With r2SCAN meta-GGA, we obtain for a neutral N vacancy in SrHfN2 (P4/nmm) (N-rich) a defect formation energy of 3.91 eV.
With r²SCAN+rVV10, we obtain for B2 FeCo (Pm-3m) a volume of 11.3 Å³/atom. In experiments on it, the volume is 11.66 Å³/atom (diffraction).
With r²SCAN+rVV10, we obtain for CsCl-type RhGa a bulk modulus of 218 GPa.
With r2SCAN meta-GGA, we obtain for YPt₂Sn (P6₃/mmc) a shear modulus of 55 GPa and a Young's modulus of 145 GPa.
Calculations on the (111) CuPd₅Te₈ surface (F4̄3m) with r2SCAN meta-GGA yield a surface energy of 0.39 J/m2.
With HSE06 hybrid DFT, we obtain for davidlloydite (Zn₃(AsO₄)₂·4H₂O) a computed band gap of 5.17 eV.
Calculations on Cd24Be7SnO32 (Cm) with HSE06 hybrid DFT yield a volume of 13.5 Å³/atom.
With r²SCAN+rVV10, we obtain for AgMgGaTe₃ (Cc) an energy of formation of -0.52 eV/atom.
Calculations on Cr2O3 (R-3c) with r2SCAN meta-GGA yield a largest atomic moment of 2.35 μB, a magnetisation of 0.00 T and a lead of parallel spins over the best other order of -72 meV per magnetic atom. Experimentally, it has an ordered moment of 2.76 μB (corundum, for Cr).
With r2SCAN meta-GGA, we obtain for stetindite (CeSiO₄) an energy of formation of -3.35 eV/atom. In the lab, CeSiO4 (I41/amd) shows a formation enthalpy of -1972 kJ/mol (powder, 298 K, oxide melt solution calorimetry).
With r2SCAN meta-GGA, we obtain for Rb2Tl2V2O7 (P-3m1) an energy of formation of -2.20 eV/atom.
Calculations on Nb₁₆C (P4/mmm) (no spin) with r2SCAN meta-GGA yield an energy of formation of -0.04 eV/atom.